Calculated properties

We ran HSE12s on ordered Mg0.5Zn0.5La [P4/mmm] and found that its density of states within about 0.4 eV of the Fermi energy is 0.832 states/eV per atom.

When Nb3Si2 (niobium silicide) [P4/mbm] is calculated with DFT-r2SCAN, the density of states within about 0.2 eV of the Fermi energy is 0.599 states/eV per atom.

When V_{Al}^× (site 1 of 2) in InGa3Al2As6 (indium gallium aluminum arsenide) [Pm] (48-atom supercell) is calculated with DFT-r2SCAN, the calculated widest DOS gap near the Fermi level E_F is 0.830 eV and the calculated E_gap (HOMO-LUMO) is 0.000 eV.

When the Ag-Au-Cu compound Ag4Au5Cu6 [R3] is calculated with BLYP (remark: doubtful: it includes the strain energy of another functional's geometry), the E_form is 0.17 eV per atom.

We ran DFT-r2SCAN on Mg4Ni5Sn6 [Cm] and found that its density of states within about 0.4 eV of the Fermi energy is 0.454 states/eV per atom.

When AuLa2OP2(110) surface [C2/m] (11.9 Å slab) is calculated with DFT-PBEsol, the ionization potential is 2.93 eV.

Experiment gives RuB2 (Pmmn) a volume of 8.97 Å³/atom (diffraction). When ruthenium diboride [Pmmn] is calculated with DFT (LDA), the average volume per atom is 8.7 Å3/atom.

We ran PET-MAD-S 1.6 (machine-learned potential) on the Sc-Cu-Ag compound ScCu2Ag3 [Imm2] and found that its modulus of rigidity (Hill average) is 42.13 GPa, its aggregate Young's modulus Y (VRH) is 109.6 GPa, its highest Gamma-point phonon wavenumber of the calculated cell is 291.4 cm⁻¹, its VRH Poisson's ratio is 0.300, its longitudinal sound speed in the polycrystalline material is 4.179 km/s and its S-wave velocity of the polycrystalline material is 2.232 km/s.

We ran HISS on a neutral O vacancy (site 2 of 3) in KCr3O8 [P-1] (36-atom cell) and found that its calculated widest DOS gap near the Fermi level E_F is 2.725 eV, its calculated E_gap (HOMO-LUMO) is 2.725 eV, its net magnetic moment of the simulation cell (spin only) is 11 Bohr magnetons and its largest atomic spin magnetic moment is 2.540 Bohr magnetons.

When Ti9In3O2 (titanium indium oxide) [P-3m1] is calculated with mTASK, the density of states within about 0.4 eV of the Fermi energy is 0.807 states/eV per atom.

We ran DFT-r2SCAN on the (101) facet of Zr-Co-Pt compound Zr4CoPt [P4/mcc] (4.1 Å slab) and found that its calculated band gap is 0.00 eV.

When V_{O}^× (site 2 of 2) in CrHO2 [Cc] (32-atom supercell, referenced to the pure elements) is calculated with DFT-HSE06 (remark: doubtful: it includes the strain energy of another functional's geometry), the energy of formation is 5.27 eV.

When the Mn-Co-Zn compound MnCo5Zn2 [I4/mmm] is calculated with DFT-PBEsol, the density of states within about 0.2 eV of the Fermi energy is 1.061 states/eV per atom, the DOS spin polarization near E_F is -14.84 %, the modulus of rigidity (Hill average) is 73.32 GPa, the aggregate Young's modulus Y (VRH) is 195.0 GPa, the C11 is 352.2 GPa and the C12 is 47.39 GPa.

We ran DFT-r2SCAN on a neutral Cu interstitial in Li2InAlSe4 [I-42m] (40-atom cell) and found that its largest atomic shift in the host crystal is 0.159 Å.

When titanium orthosilicate [P6_3mc] is calculated with DFT-r2SCAN, the calculated band gap is 4.55 eV.

When CsScS2 (cesium scandium sulfide) [R3m] is calculated with DFT-r2SCAN, the unit cell dimension a is 3.870 Å and the unit cell dimension c is 24.05 Å.

We ran DFT-r2SCAN on graţianite (Bi2MnS4) (remark: not the ground state) and found that its largest atomic spin magnetic moment is 4.483 Bohr magnetons.

When the (101) facet of Ru-Au-Al compound Ru4AuAl5 [P4/mmm] (8.9 Å slab) is calculated with r2SCAN+rVV10 (remark: doubtful: it includes the strain energy of another functional's geometry), the surface formation energy is 2.76 J/m^2.

We ran r2SCAN-L on the Pt-Ag compound Pt7Ag4 [C2/m] (remark: doubtful: it includes the strain energy of another functional's geometry) and found that its E_form is -0.03 eV per atom.

We ran DFT-HSE06 on the La-Y-Ga compound La4YGa5 [P4/mmm] and found that its density of states within about 0.2 eV of the Fermi energy is 0.354 states/eV per atom.

We ran r2SCAN+rVV10 on Pb_{Na} in sodium strontium orthoborate [P2_1/c] (1/8 substitution) and found that its net magnetic moment of the simulation cell (spin only) is 1 Bohr magnetons and its largest atomic spin magnetic moment is 0.153 Bohr magnetons.

When Pd_{Cu} in delafossite copper gallium oxide (doped with 25% palladium) is calculated with DFT-r2SCAN, the unit cell dimension a is 2.954 Å, the unit cell dimension c is 17.48 Å, the ⟨d⟩ from the doped site to its 2 NNs is 2.000 Å and the change in cell volume per atom is 1.156 %.

We ran DFT-PBEsol on the (111) surface of CoPt3 [Pm-3m] (6.6 Å film) and found that its density of states within about 0.2 eV of the Fermi energy is 1.528 states/eV per atom, its DOS spin polarization near E_F is -51.65 % and its largest atomic spin magnetic moment is 2.086 Bohr magnetons.

Measurements on undoped CCuNS (P63mc) find a band gap of 3.6 eV. We ran DFT-HSE06 on Bi_{Cu} in CCuNS [P6_3mc] (1/8 substitution) and found that its calculated widest DOS gap near the Fermi level E_F is 1.493 eV and its calculated E_gap (HOMO-LUMO) is 1.493 eV.

When HgSSe3Zn3(010) surface [Cm] (8.0 Å slab) is calculated with DFT-HSE06, the calculated E_g (direct) is 2.400 eV.

When Si_{Sb} (site 2 of 3) in ordered InAs0.4Sb0.6 [Cm] (1/9 substitution) is calculated with DFT-r2SCAN, the unit cell dimension a is 14.87 Å, the b is 4.468 Å, the unit cell dimension c is 10.98 Å, the ⟨d⟩ from the doped site to its 4 NNs is 2.592 Å and the change in cell volume per atom is -2.190 %.

We ran MS-B86bl on Au2SnSb2 (gold tin antimonide) [R-3m] and found that its density of states within about 0.2 eV of the Fermi energy is 0.479 states/eV per atom.

When the (010) facet of Sr2IrGe (strontium iridium germanide) [Amm2] (11.8 Å slab) is calculated with DFT-r2SCAN, the density of states within about 0.2 eV of the Fermi energy is 0.613 states/eV per atom.

As measured, undoped YInO3 (P63cm) has a band gap of 3.8 eV (powder, diffuse reflectance edge). When Cd substituting for Y (site 2 of 2) in YInO3 [P63cm] (1 in 6) is calculated with DFT-HSE06, the calculated widest DOS gap near the Fermi level E_F is 2.805 eV, the calculated E_gap (HOMO-LUMO) is 0.000 eV, the net magnetic moment of the simulation cell (spin only) is 1 Bohr magnetons and the largest atomic spin magnetic moment is 0.138 Bohr magnetons.

When H_{O} (site 2 of 5) in Li4MoO5 (lithium molybdenum oxide) [P-1] (1/20 substitution) is calculated with DFT-r2SCAN, the unit cell dimension a is 5.033 Å, the b is 5.122 Å, the unit cell dimension c is 7.686 Å, the ⟨d⟩ from the doped site to its 6 NNs is 2.157 Å and the change in cell volume per atom is 0.472 %.

When Se_{Cu}^× in a sheet of Cu2Sb2Se5 (36-atom supercell) is calculated with vdW-DF (remark: doubtful), the work function is 5.46 eV.

When the (110) facet of Mg-La-Al compound Mg4La5Al [P4/mmm] (5.5 Å slab) is calculated with BEEF-vdW (remark: doubtful: it includes the strain energy of another functional's geometry), the surface formation energy is 0.90 J/m^2.